Computed values

ThAs (Pm-3m); r²SCAN; B0 101 GPa; vs measured: ThAs (Fm-3m): bulk modulus = 118 GPa (high-pressure X-ray diffraction)
SnGeSiN4 (P21/m); SevenNet-l3i5 (machine-learned potential); B0 161 GPa
Cu7Ni5Al4 (P-43m); EAM (force field); B0 106 GPa
Zr2SnSiO8 (I-4m2); PBE; B0 186 GPa
Ni3Cu2Ag3Sn4 (P2/m); MACE-MPA-0 (machine-learned potential); B0 67 GPa
Ti2WVO8 (Cm); PET-OMat-S (machine-learned potential); B0 159 GPa
Hf2ZrSnO8 (P1); MACE-MPA-0 (machine-learned potential); B0 190 GPa
Co4C (Pm-3m); PET-OMat-S (machine-learned potential); B0 216 GPa
W3ZrGeSi4 (Cm); MACE-MPA-0 (machine-learned potential); B0 186 GPa
In2CS (R3m); PBE; B0 65 GPa
ordered In0.5Ga0.5P0.25Sb0.625As0.125 (Fmm2); PET-OMat-S (machine-learned potential); B0 45 GPa
CoAuAs2S2 (P21); MACE-MPA-0 (machine-learned potential); B0 111 GPa